DFT results

At the DFT-PBEsol level, cubic molybdenum (space group Im3̄m) (-0.8% biaxial strain in the (111) plane) shows an average volume per atom of 15.2 Å^3/atom. In experiments on unstrained Mo (Im-3m), the volume is 15.58 Å³/atom (diffraction). According to PET-OMAD-S (machine-learned potential), cubic MgCu₂Ga (space group Fm3̄m) (remark: without LO-TO splitting) has a highest Γ-point phonon frequency of 281 cm^-1. According to rVV10, Sc2SiGeS6 (space group R3) (on the lattice of Sc2SiGeSe6) has a wavenumber of the lowest-lying optical phonon at the Brillouin zone centre (negative if imaginary) of 95.47 cm^-1. At the LAK level, rhombohedral NaLaIn₂I₆ (space group R3) (remark: doubtful: it includes the strain energy of another functional's geometry) shows a formation energy per atom of -1.41 eV atom⁻¹. According to optB86b-vdW, RuNiGaAl (space group Pmmm) has an average volume per atom of 12.8 Å^3/atom. At the rVV10 level, hexagonal PbZnSSe (space group P6₃mc) (at 1 GPa) shows a wavenumber of the lowest-lying optical phonon at the Brillouin zone centre (negative if imaginary) of 18.32 cm^-1. According to DFT-HSE06, YNiInSi2 (space group I-4m2) has a formation energy per atom of -0.42 eV atom⁻¹. According to DFT-PBEsol, Mg3Ga2O6 (space group R3m) (-2.4% biaxial strain in the (0001) plane) has a strain energy of 12.65 meV per atom and a mean in-plane stress σ∥ (positive = tensile) of -7.922 GPa. At the DD-RSH-CAM level, orthorhombic zirconium disulphide (space group Cmc2₁) shows a calculated energy gap of 1.91 eV. Measurements on ZrS2 (phase not stated) find a band gap of 1.68 eV (single crystal, 298 K, indirect, E perpendicular to c, optical transmission). According to DFT-r2SCAN, orthorhombic ordered Mg₀.₇₅Zn₀.₂₅Se (space group Amm2) (+1% biaxial strain in the (010) plane) has a strain energy of 1.304 meV per atom and a mean in-plane stress σ∥ (positive = tensile) of 0.783 GPa. According to DFT-PBEsol, tetragonal ordered Sn₀.₂₅Ge₀.₇₅ (space group I4̄2d) has a calculated energy gap of 0.00 eV. At the DFT (LDA) level, tetragonal scandium orthoniobate (space group I4₁/a) (remark: doubtful: it includes the strain energy of another functional's geometry) shows a formation energy per atom of -3.47 eV atom⁻¹. At the DFT-PBEsol level, tetragonal MgScAu₂ (space group P4/mmm) (remark: without LO-TO splitting) shows a highest Γ-point phonon frequency of 261 cm^-1. At the PET-MAD-S 1.6 (machine-learned potential) level, orthorhombic TiVC (space group Cmmm) shows a formation energy per atom of -0.67 eV atom⁻¹. At the PBEsol+DMFT level, trigonal Ni₂Cd₃ (space group P3̄m1) (on the lattice of Pd2Cd3) shows a largest long-lived d-shell local moment in the paramagnetic state of 0.137 Bohr magnetons, a highest instantaneous on-site magnetic moment of the d electrons of 0.923 Bohr magnetons and an effective mass enhancement of 1.502. According to DFT-r2SCAN, löllingite (iron diarsenide) (remark: without LO-TO splitting) has a highest Γ-point phonon frequency of 338 cm^-1. According to DFT-r2SCAN, RuAl (space group I41/amd) (on the lattice of RuPt) has an electronic DOS in a window of about ±0.2 eV centered on the Fermi energy of 1.093 states/eV per atom, a Fermi-surface average of vF of 2.969 10⁵ m/s, a Drude plasma energy ħω_p averaged over directions of 4.377 eV, an unscreened plasma energy in the basal plane of 4.478 eV, a Drude plasma frequency for light polarized along c of 4.167 eV and a direction-averaged ρλ of 8.723 10⁻¹⁶ Ω m². At the AM05 level, hexagonal RbBeSb (space group P6̄m2) (remark: without LO-TO splitting) shows a highest Γ-point phonon frequency of 490 cm^-1. At the HSE12 level, full-Heusler TiCo₂Sn (remark: doubtful) shows an electronic DOS in a window of about ±0.2 eV centered on the Fermi energy of 0.176 states/eV per atom, a spin polarization P close to the Fermi level of 10.02 % and a maximum site-projected spin moment of 1.587 Bohr magnetons. In experiments on it, the ordered moment is 1.03 μB (for Co, Moment per Co). According to SG4, monoclinic ordered Na₀.₂₅Li₀.₇₅Cl₀.₅I₀.₅ (space group C2) has a mean high-frequency relative permittivity of 2.888 and a mean long-wavelength refractive index of 1.700. According to DFT-r2SCAN, tetragonal AuAlSe₂ (space group I4̄2d) (remark: doubtful) has a mean high-frequency relative permittivity of 8.402 and a mean long-wavelength refractive index of 2.899. At the N12 level, tetragonal RuAl₂ (space group I4/mmm) (+0.75% uniaxial strain along [001]) (remark: without LO-TO splitting) shows a highest Γ-point phonon frequency of 442 cm^-1. According to DFT-PBEsol, ScNaSe2 (space group R3m) has a wavenumber of the lowest-lying optical phonon at the Brillouin zone centre (negative if imaginary) of 78.56 cm^-1, a mean high-frequency relative permittivity of 6.653, a mean long-wavelength refractive index of 2.579 and an extraordinary minus ordinary refractive index of -0.601. According to SevenNet-0 (machine-learned potential), Cd2Au3Si (space group R-3m) (remark: doubtful: it relaxed to a cell whose proportions differ from the given one's by over 8%) has a single-crystal elastic constant C11 of 100.3 GPa, a single-crystal elastic constant C12 of 90.67 GPa, a single-crystal elastic constant C13 of 89.65 GPa, a single-crystal elastic constant C33 of 180.8 GPa and a single-crystal elastic constant C44 of 8.77 GPa. According to DFT (LDA), Z phase (NbCrN) has an electronic DOS in a window of about ±0.2 eV centered on the Fermi energy of 0.372 states/eV per atom. According to PBE0-1/3, ScIn2BN4 (space group C2/m) has a calculated energy gap of 2.43 eV. At the DFT-PBEsol level, trigonal Ge₅Sn (space group P3̄m1) (remark: without LO-TO splitting) shows a highest Γ-point phonon frequency of 270 cm^-1. At the r2SCAN+D3(BJ) level, orthorhombic silicon ditelluride (space group Ibam) (+0.75% biaxial strain in the (001) plane) shows an average volume per atom of 35.2 Å^3/atom. At the EAM (force field) level, L12 zirconium trialuminide (at 12 GPa) (remark: without LO-TO splitting) shows a highest Γ-point phonon frequency of 327 cm^-1. At the DFT-r2SCAN level, monoclinic Pb₄CdTe₂Se₃ (space group Cm) (remark: doubtful: the cell and its end members may not have kept one structure) shows an alloy formation enthalpy from the I4/m parent compounds Pb₄CdTe₅ and Pb₄CdSe₅ of 15.58 meV per atom. At the DFT-r2SCAN level, CrB-type YGe (-3.6% uniaxial strain along [100], other dimensions held) (remark: without LO-TO splitting) shows a highest Γ-point phonon frequency of 222 cm^-1. According to DFT (LDA), rhombohedral Ti₂Pt₂GePb (space group R3m) has a formation energy per atom of -0.71 eV atom⁻¹.